In the lab, AlN (P63mc) shows a band gap of 6.28 eV and a density of 3.26 g/cm³ (2H). When aluminum nitride (AlN) is calculated with HSEsol, the calculated minimum direct band gap is 5.67 eV, the calculated density is 3.32 g/cm³ and the signed distance to the hull of all other phases (positive above) is -1595 meV atom⁻¹.
When V2O5 (Pmmn) is measured, the volume is 12.65 Å³/atom (diffraction). When zeta-vanadium(V) oxide is calculated with r2SCAN+U, the average volume per atom is 12.5 Å^3/atom.
When CaNdNi$_4$P$_4$ (space group #123) is calculated with r2SCAN meta-GGA (remark: 4f moments left out), the magnetization M is 0.00 Bohr magnetons per atom.
When the (0001) surface plane of TaNiAs$_2$ (space group #194) is calculated with RPBE, the RPBE adsorption energy of H is -0.23 eV.
We ran HSE06 hybrid DFT on Sr$_{15}$Ti$_{16}$SnO$_{48}$ (space group #8) and found that its calculated E$_g$^SOC is 2.66 eV, its calculated density is 5.16 g/cm³ and its signed distance to the hull of all other phases (positive above) is 11 meV atom⁻¹.
We ran r2SCAN meta-GGA on a neutral Ga vacancy in KGaAl2Te4 (space group C2/c) and found that its ΔM$_{tot}$ per vacancy is 1 μ_B.
We ran r2SCAN+U on Ni$_2$Pt$_5$O$_{12}$ (space group #10) and found that its maximum on-site magnetic moment is 1.69 μ_B, its net magnetization is 0.00 T and its energy of the lowest non-ferromagnetic order relative to the ferromagnetic state is -20 meV per magnetic atom.
We ran r2SCAN+rVV10 on Pr$_3$RhTe$_4$ (space group #160) and found that its formation energy of the most stable exchange antisite pair is -0.14 eV.
When Mn$_{13}$Ge$_2$I$_{24}$ (space group #2) is calculated with r2SCAN+U+rVV10 (remark: the magnetic order is undecided), the maximum on-site magnetic moment is 4.62 μ_B, the net magnetization is 0.20 T and the energy of the lowest non-ferromagnetic order relative to the ferromagnetic state is -1 meV per magnetic atom.
We ran r2SCAN+rVV10 on NaAgSc$_2$O$_4$ (space group #194) and found that its calculated density is 4.71 g/cm³, its signed distance to the hull of all other phases (positive above) is 1 meV atom⁻¹ and its cohesive energy per atom is 5.86 eV/atom.
When LiMg$_3$AlTe$_5$ (space group #21) is calculated with r2SCAN meta-GGA, the magnetization M is 0.00 Bohr magnetons per atom.
We ran r2SCAN meta-GGA on the (0 1 0) surface plane of Ti$_3$Ni$_2$Si$_3$ (space group #63) (non-spin-polarized) and found that its surface energy is 2.01 J m-2.
We ran r2SCANh on Ge$_{23}$MoN$_{32}$ (space group #166) and found that its calculated density is 6.64 g/cm³.
We ran an optimally tuned hybrid (PBE-based) on FeSi-type ruthenium monosilicide (space group #198) and found that its optimally tuned short-range exact-exchange fraction is 4.7 % and its spread of the Wannier function used for tuning is 3.82 Å².
We ran r2SCAN+rVV10 on Mg2Zn16P6Se9 (space group C222) and found that its calculated bandgap energy is 1.43 eV.
We ran r2SCAN+rVV10 on the (1 1 2) surface plane of cesium monosilicide (CsSi) (space group #142) and found that its semilocal IP is 2.10 eV and its E$_{vac}$ − E$_{CBM}$ (semilocal DFT) is 0.76 eV.
We ran r2SCAN+rVV10 on Cs$_2$CdHfS$_4$ (space group #70) and found that its formation enthalpy is -1.46 eV/atom.
We ran r2SCAN meta-GGA on InAlSiO5 (space group Pnma) and found that its average volume per atom is 11.4 Å^3/atom.
When Pt$_3$Rh$_6$Se$_{16}$ (space group #10) (compare: mixture) is calculated with PBEsol against the same mixture relaxed again, the E(compound) − E(competing-phase mixture) in PBEsol is 48 meV atom⁻¹.
When the (1 3 1) surface plane of Li$_2$MgNi$_2$CuAs$_3$ (space group #38) (non-spin-polarized) is calculated with r2SCAN meta-GGA, the surface energy is 0.88 J m-2.
We ran r2SCAN+rVV10 on gallium selenate (Ga$_2$(SeO$_4$)$_3$) (space group #148) and found that its magnetization M is 0.00 Bohr magnetons per atom.
When Lu$_2$BiO$_3$Cl$_3$ (space group #11) is calculated with a fit to the RPA's screening (on r2SCAN's bands), the range-separation parameter is 1.32 Å⁻¹.
We ran HSE06 hybrid DFT on Mg$_3$ZnO$_4$ (space group #221) and found that its average volume per atom is 9.4 Å^3/atom.
When MnCo$_4$Al$_5$ (space group #123) is calculated with r2SCAN meta-GGA, the incompressibility is 150 GPa.
When the (0001) surface plane of ThAl$_3$ (space group #194) is calculated with r2SCAN meta-GGA, the vacuum work function is 3.84 eV.
When CsCl-type cobalt monosilicide (space group #221) is calculated with r2SCAN meta-GGA, the average energy of a set of vacancies is -0.61 eV.
When Ba$_6$HfO$_8$ (space group #225) is calculated with r2SCAN meta-GGA, the modulus of rigidity (G) is 42 GPa and the Young modulus is 107 GPa.
We ran r2SCAN meta-GGA on lanthanum yttrium oxide (LaYO$_3$) (space group #148) and found that its average volume per atom is 16.1 Å^3/atom.
When KCu$_2$BS$_3$ (space group #62) is calculated with HSE06+D3, the average volume per atom is 18.1 Å^3/atom.
We ran the study of doping limits (r2SCAN, against HSE06's band edges) on Li$_6$Mg$_6$In$_6$Te$_{17}$Se (space group #1) and found that its n-type doping limit below the CBM is 0.89 eV, its E$_{pin}$(p-type) − E$_{VBM}$ is 0.75 eV and its minimum of the electron and hole doping limits is 0.75 eV.
When YInS$_3$ (space group #62) is calculated with r2SCAN meta-GGA, the calculated density is 4.50 g/cm³, the signed distance to the hull of all other phases (positive above) is 54 meV atom⁻¹ and the cohesive energy per atom is 4.60 eV/atom.
We ran RPA, on RPBE's structures on the (0 0 1) surface plane of Mg$_2$RuIrSi$_2$ (space group #115) (sites: 1) and found that its hydrogen adsorption energy in the random phase approximation is -0.09 eV, its adsorption energy of CO in the random phase approximation is -0.53 eV and its atomic hydrogen adsorption energy minus CO adsorption energy within the random-phase approximation (RPA) is 0.44 eV.